Computed values

With DFT (r2SCAN), we obtain for BiScS3 (R3c) an aa component of the lattice thermal conductivity tensor at 300 K (BTE with r2SCAN force constants) of 2.07 W/m-K, a κ_ph(300 K) parallel to b from the Peierls–Boltzmann equation at the r²SCAN level of 2.07 W/m-K, a κ_L along c at 300 K (r2SCAN-BTE) of 2.55 W/m-K, a Λ_50 at 300 K (phonon BTE, r2SCAN) of 51.8 nm, a r2SCAN-BTE orientationally averaged lattice thermal conductivity at 300 K in the isotopically pure limit of 2.23 W/m-K and a Γ_4ph/Γ_total of heat-carrying phonons at 300 K (r2SCAN, BTE) of 11.0 %. With DFT (r2SCAN), we obtain for Li₂Mg₃Si₂ (R3m) an aa component of the lattice thermal conductivity tensor at 300 K (BTE with r2SCAN force constants) of 3.26 W/m-K, a κ_ph(300 K) parallel to b from the Peierls–Boltzmann equation at the r²SCAN level of 3.26 W/m-K, a κ_L along c at 300 K (r2SCAN-BTE) of 3.56 W/m-K, a Λ_50 at 300 K (phonon BTE, r2SCAN) of 25.3 nm, a r2SCAN-BTE orientationally averaged lattice thermal conductivity at 300 K in the isotopically pure limit of 3.40 W/m-K and a Γ_4ph/Γ_total of heat-carrying phonons at 300 K (r2SCAN, BTE) of 8.2 %. With DFT (r2SCAN), we obtain for BiTiNbO₆ (P1) an aa component of the lattice thermal conductivity tensor at 300 K (BTE with r2SCAN force constants) of 2.21 W/m-K, a κ_ph(300 K) parallel to b from the Peierls–Boltzmann equation at the r²SCAN level of 2.02 W/m-K, a κ_L along c at 300 K (r2SCAN-BTE) of 2.80 W/m-K, a Λ_50 at 300 K (phonon BTE, r2SCAN) of 30.8 nm, a r2SCAN-BTE orientationally averaged lattice thermal conductivity at 300 K in the isotopically pure limit of 2.39 W/m-K and a Γ_4ph/Γ_total of heat-carrying phonons at 300 K (r2SCAN, BTE) of 11.0 %. Calculations on BaGeO₃ (P2₁2₁2₁) with DFT (r2SCAN) yield an aa component of the lattice thermal conductivity tensor at 300 K (BTE with r2SCAN force constants) of 1.96 W/m-K, a κ_ph(300 K) parallel to b from the Peierls–Boltzmann equation at the r²SCAN level of 1.42 W/m-K, a κ_L along c at 300 K (r2SCAN-BTE) of 1.07 W/m-K, a Λ_50 at 300 K (phonon BTE, r2SCAN) of 15.6 nm, a r2SCAN-BTE orientationally averaged lattice thermal conductivity at 300 K in the isotopically pure limit of 1.49 W/m-K and a Γ_4ph/Γ_total of heat-carrying phonons at 300 K (r2SCAN, BTE) of 14.4 %. With DFT (r2SCAN), we obtain for Cu₂HgSiTeS₃ (Cm) an aa component of the lattice thermal conductivity tensor at 300 K (BTE with r2SCAN force constants) of 1.10 W/m-K, a κ_ph(300 K) parallel to b from the Peierls–Boltzmann equation at the r²SCAN level of 1.01 W/m-K, a κ_L along c at 300 K (r2SCAN-BTE) of 0.82 W/m-K, a Λ_50 at 300 K (phonon BTE, r2SCAN) of 19.2 nm, a r2SCAN-BTE orientationally averaged lattice thermal conductivity at 300 K in the isotopically pure limit of 0.93 W/m-K and a Γ_4ph/Γ_total of heat-carrying phonons at 300 K (r2SCAN, BTE) of 30.6 %. With DFT (r2SCAN), we obtain for Zn₂GeSiAs₄ (I4̄) an aa component of the lattice thermal conductivity tensor at 300 K (BTE with r2SCAN force constants) of 19.43 W/m-K, a κ_ph(300 K) parallel to b from the Peierls–Boltzmann equation at the r²SCAN level of 19.43 W/m-K, a κ_L along c at 300 K (r2SCAN-BTE) of 19.12 W/m-K, a Λ_50 at 300 K (phonon BTE, r2SCAN) of 244.4 nm, a r2SCAN-BTE orientationally averaged lattice thermal conductivity at 300 K in the isotopically pure limit of 20.02 W/m-K and a Γ_4ph/Γ_total of heat-carrying phonons at 300 K (r2SCAN, BTE) of 9.0 %. With DFT (r2SCAN), we obtain for Ba₆ZrS₈ (Fm3̄m) an aa component of the lattice thermal conductivity tensor at 300 K (BTE with r2SCAN force constants) of 2.43 W/m-K, a κ_ph(300 K) parallel to b from the Peierls–Boltzmann equation at the r²SCAN level of 2.43 W/m-K, a κ_L along c at 300 K (r2SCAN-BTE) of 2.43 W/m-K, a Λ_50 at 300 K (phonon BTE, r2SCAN) of 86.6 nm, a r2SCAN-BTE orientationally averaged lattice thermal conductivity at 300 K in the isotopically pure limit of 2.44 W/m-K and a Γ_4ph/Γ_total of heat-carrying phonons at 300 K (r2SCAN, BTE) of 5.1 %. With DFT (r2SCAN), we obtain for MgBeSi₂As₄ (I4̄) an aa component of the lattice thermal conductivity tensor at 300 K (BTE with r2SCAN force constants) of 30.64 W/m-K, a κ_ph(300 K) parallel to b from the Peierls–Boltzmann equation at the r²SCAN level of 30.64 W/m-K, a κ_L along c at 300 K (r2SCAN-BTE) of 30.54 W/m-K, a Λ_50 at 300 K (phonon BTE, r2SCAN) of 201.5 nm, a r2SCAN-BTE orientationally averaged lattice thermal conductivity at 300 K in the isotopically pure limit of 30.91 W/m-K and a Γ_4ph/Γ_total of heat-carrying phonons at 300 K (r2SCAN, BTE) of 9.8 %. Calculations on double perovskite Ba2ScNbO6 (Fm-3m) with DFT (r2SCAN) yield an aa component of the lattice thermal conductivity tensor at 300 K (BTE with r2SCAN force constants) of 6.93 W/m-K, a κ_ph(300 K) parallel to b from the Peierls–Boltzmann equation at the r²SCAN level of 6.93 W/m-K, a κ_L along c at 300 K (r2SCAN-BTE) of 6.93 W/m-K, a Λ_50 at 300 K (phonon BTE, r2SCAN) of 14.1 nm, a r2SCAN-BTE orientationally averaged lattice thermal conductivity at 300 K in the isotopically pure limit of 6.95 W/m-K and a Γ_4ph/Γ_total of heat-carrying phonons at 300 K (r2SCAN, BTE) of 8.4 %. Calculations on CaMg(AsO₄)F (C2/c) with DFT (r2SCAN) yield an aa component of the lattice thermal conductivity tensor at 300 K (BTE with r2SCAN force constants) of 2.64 W/m-K, a κ_ph(300 K) parallel to b from the Peierls–Boltzmann equation at the r²SCAN level of 2.34 W/m-K, a κ_L along c at 300 K (r2SCAN-BTE) of 2.22 W/m-K, a Λ_50 at 300 K (phonon BTE, r2SCAN) of 3.6 nm, a r2SCAN-BTE orientationally averaged lattice thermal conductivity at 300 K in the isotopically pure limit of 2.46 W/m-K and a Γ_4ph/Γ_total of heat-carrying phonons at 300 K (r2SCAN, BTE) of 16.5 %. With r2SCAN+rVV10, we obtain for WSe₂ (R3m) an aa component of the lattice thermal conductivity tensor at 300 K (BTE with r2SCAN force constants) of 55.95 W/m-K, a κ_ph(300 K) parallel to b from the Peierls–Boltzmann equation at the r²SCAN level of 55.95 W/m-K, a κ_L along c at 300 K (r2SCAN-BTE) of 2.24 W/m-K, a Λ_50 at 300 K (phonon BTE, r2SCAN) of 135.4 nm, a r2SCAN-BTE orientationally averaged lattice thermal conductivity at 300 K in the isotopically pure limit of 40.90 W/m-K and a Γ_4ph/Γ_total of heat-carrying phonons at 300 K (r2SCAN, BTE) of 2.3 %. As measured, WSe2 (P63/mmc) has a thermal conductivity of 40 W/(m K) (in the basal plane, 295 K, time-domain thermoreflectance). As measured, WSe2 (phase not stated) has a thermal conductivity of 0.05 W/(m K) (along c, record low value, not typical of bulk crystal). Calculations on GeAsS (P1̄) with r2SCAN+rVV10 yield an aa component of the lattice thermal conductivity tensor at 300 K (BTE with r2SCAN force constants) of 6.72 W/m-K, a κ_ph(300 K) parallel to b from the Peierls–Boltzmann equation at the r²SCAN level of 16.50 W/m-K, a κ_L along c at 300 K (r2SCAN-BTE) of 4.06 W/m-K, a Λ_50 at 300 K (phonon BTE, r2SCAN) of 53.8 nm, a r2SCAN-BTE orientationally averaged lattice thermal conductivity at 300 K in the isotopically pure limit of 8.46 W/m-K and a Γ_4ph/Γ_total of heat-carrying phonons at 300 K (r2SCAN, BTE) of 12.2 %. Calculations on Bi2Te2S (R-3m) with r2SCAN+rVV10 yield an aa component of the lattice thermal conductivity tensor at 300 K (BTE with r2SCAN force constants) of 2.88 W/m-K, a κ_ph(300 K) parallel to b from the Peierls–Boltzmann equation at the r²SCAN level of 2.88 W/m-K, a κ_L along c at 300 K (r2SCAN-BTE) of 0.73 W/m-K, a Λ_50 at 300 K (phonon BTE, r2SCAN) of 37.4 nm, a r2SCAN-BTE orientationally averaged lattice thermal conductivity at 300 K in the isotopically pure limit of 2.17 W/m-K and a Γ_4ph/Γ_total of heat-carrying phonons at 300 K (r2SCAN, BTE) of 11.0 %. With DFT (r2SCAN), we obtain for AgCuInGaTe4 (I-4) an aa component of the lattice thermal conductivity tensor at 300 K (BTE with r2SCAN force constants) of 3.73 W/m-K, a κ_ph(300 K) parallel to b from the Peierls–Boltzmann equation at the r²SCAN level of 3.73 W/m-K, a κ_L along c at 300 K (r2SCAN-BTE) of 3.47 W/m-K, a Λ_50 at 300 K (phonon BTE, r2SCAN) of 128.7 nm, a r2SCAN-BTE orientationally averaged lattice thermal conductivity at 300 K in the isotopically pure limit of 3.66 W/m-K and a Γ_4ph/Γ_total of heat-carrying phonons at 300 K (r2SCAN, BTE) of 18.0 %. With DFT (r2SCAN), we obtain for GaSiO₃ (P3̄1m) an aa component of the lattice thermal conductivity tensor at 300 K (BTE with r2SCAN force constants) of 29.23 W/m-K, a κ_ph(300 K) parallel to b from the Peierls–Boltzmann equation at the r²SCAN level of 29.23 W/m-K, a κ_L along c at 300 K (r2SCAN-BTE) of 28.87 W/m-K, a Λ_50 at 300 K (phonon BTE, r2SCAN) of 273.9 nm, a r2SCAN-BTE orientationally averaged lattice thermal conductivity at 300 K in the isotopically pure limit of 29.40 W/m-K and a Γ_4ph/Γ_total of heat-carrying phonons at 300 K (r2SCAN, BTE) of 4.0 %. With r2SCAN+rVV10, we obtain for RbV₃O₈ (P2₁/m) an aa component of the lattice thermal conductivity tensor at 300 K (BTE with r2SCAN force constants) of 2.54 W/m-K, a κ_ph(300 K) parallel to b from the Peierls–Boltzmann equation at the r²SCAN level of 2.18 W/m-K, a κ_L along c at 300 K (r2SCAN-BTE) of 1.15 W/m-K, a Λ_50 at 300 K (phonon BTE, r2SCAN) of 9.1 nm, a r2SCAN-BTE orientationally averaged lattice thermal conductivity at 300 K in the isotopically pure limit of 1.97 W/m-K and a Γ_4ph/Γ_total of heat-carrying phonons at 300 K (r2SCAN, BTE) of 9.5 %.